DFT results

| compound | space group | system | measured | functional | remark | IP [eV] |
|---|---|---|---|---|---|---|
| wurtzite CdTe | P63mc | (11-20) surface, 11.7 Å film | CdTe (F-43m): ionisation energy 5.9 eV (photoemission threshold) | DFT (PBE) | - | 5.37 |
| rhombohedral Sn2GeSi (11-20) surface | R3m, No. 160 | 4.2 Å thick hydrogen-passivated film | - | DFT (PBEsol) | - | 4.98 |
| B1 NaCl (110) surface | - | d_slab = 15.8 Å | NaCl (Fm-3m): ionisation energy 9 eV | DFT (PBE) | - | 6.28 |
| monoclinic PtSSe | P2_1/m, No. 11 | free-standing 2D crystal, 1-layer slab | - | DFT (PBE) | - | 5.73 |
| monoclinic HfSSe | P2/m, No. 10 | free-standing 2D crystal, 2L | - | rev-vdW-DF2 | - | 5.91 |
| rhombohedral SiGe (11-20) surface | R-3m, No. 166 | 6.0 Å thick hydrogen-passivated film | - | DFT-LDA | - | 4.81 |
| monoclinic ZrHfSr2O6 (001) surface | P2_1/c, No. 14 | d_slab = 5.9 Å | - | DFT (PBEsol) | - | 5.04 |
| trigonal PbBr2 | P-3m1, No. 164 | free-standing 2D crystal, 1-layer slab | - | rev-vdW-DF2 | - | 7.19 |
| 2H-WS2 | P6_3/mmc, No. 194 | free-standing 2D crystal, 4L | WS2 (R3m): ionisation energy 5.74 eV (film, 1 layer) | DFT-LDA | - | 5.20 |
| trigonal Ca2SbCl (11-20) surface | P3m1, No. 156 | d_slab = 9.2 Å | - | HSE06@PBE | - | 4.37 |
| orthorhombic SnSiO4 (010) surface | Cmmm, No. 65 | d_slab = 16.1 Å | - | HSE06@PBE | - | 8.44 |
| monoclinic Ge3Si (100) surface | C2/m, No. 12 | 6.5 Å thick hydrogen-passivated film | - | r2SCAN meta-GGA | - | 4.80 |
| corundum-type Ga2O3 (10-11) surface | - | d_slab = 6.2 Å | - | DFT (PBEsol) | - | 7.89 |
| monoclinic GeSiO4 (001) surface | P2_1, No. 4 | d_slab = 14.3 Å | - | PBEsol+D3(BJ) | - | 7.92 |
| GaInSSe | - | Mg_{In} in a sheet, site fraction 1/9 | - | DFT (PBE) | doubtful | 6.08 |
| monoclinic In2Cu3ScO6 (010) surface | C2/m, No. 12 | d_slab = 9.8 Å | - | DFT (PBEsol) | - | 4.46 |
| hexagonal Ca3SSe2 (11-20) surface | P-6m2, No. 187 | d_slab = 10.2 Å | - | r2SCAN+rVV10 | - | 4.85 |
| monoclinic SnSSe | Cm, No. 8 | free-standing 2D crystal, 1-layer slab | - | PBE+D3(BJ) | doubtful | 6.12 |
| KCl | - | (110) film, about 9 Å thick, with Na for the outermost K | - | DFT (PBE) | - | 6.34 |
| monoclinic TiCdCl6 | C2, No. 5 | free-standing 2D crystal, 2L | - | LAK | - | 8.27 |
| monoclinic PtSnS2Se2 | Pm, No. 6 | free-standing 2D crystal, 1-layer slab | - | HSE06@PBE | doubtful | 5.91 |
| monoclinic Zn2Cd2Se3Te (010) surface | Cm, No. 8 | d_slab = 8.4 Å | - | PBE+D3 | - | 5.53 |
| trigonal Li2ClBr (11-20) surface | P3m1, No. 156 | d_slab = 16.0 Å | - | DFT (PBEsol) | - | 7.17 |
| rhombohedral Al4P2AsSb (11-20) surface | R3m, No. 160 | d_slab = 6.1 Å | - | r2SCAN meta-GGA | - | 5.34 |